DFT results

Task: estimate the LDA result for SnGeSi6 (Pmm2).
Answer: calculated Eg (direct) 0.277 eV

Task: estimate the HSE06 result for AcSCl (F-43m) (+1% biaxial strain parallel to (111)).
Answer: calculated Eg (direct) 4.813 eV, elastic strain energy 1.268 meV atom⁻¹ and average in-plane stress (tensile positive) 0.727 GPa

Q: What does optB88-vdW give for LuBiO3 (R-3)?
A: The calculated Eg (direct) is 2.071 eV.

Task: estimate the HSE06 result for Ga2S3 (Pbcn).
Answer: calculated Eg (direct) 1.793 eV
In experiments on Ga2S3 (monoclinic, Cc), the band gap is 3.05 eV (single crystal, 300 K, thermoreflectance).

Q: What does HISS give for Hf3S2SeTe3 (R3) (remark: doubtful)?
A: The calculated Eg (direct) is 1.544 eV.

Task: estimate the r2SCAN result for Mg3Hg2Se5 (R3m) (at the lattice parameters of Cd3Hg2Se5).
Answer: calculated Eg (direct) 0.728 eV

Task: estimate the DD-RSH-CAM result for BeZnSeTe (P3m1).
Answer: calculated Eg (direct) 2.613 eV

Q: What does AK13 give for Ag5ScF8 (C2/m)?
A: The calculated Eg (direct) is 2.436 eV.

Q: What does HSE06 give for GeSnO4 (P21/c)?
A: The calculated Eg (direct) is 3.050 eV.

Task: estimate the rVV10 result for C2BiO3 (C2/m) (-1.6% biaxial strain parallel to (100)).
Answer: calculated Eg (direct) 2.327 eV

Task: estimate the LDA result for KCuC2 (P4/mmm).
Answer: calculated Eg (direct) 1.831 eV

Task: estimate the GW (G0W0@r2SCAN) result for In2GaAl3Sb6 (C222).
Answer: calculated Eg (direct) 1.328 eV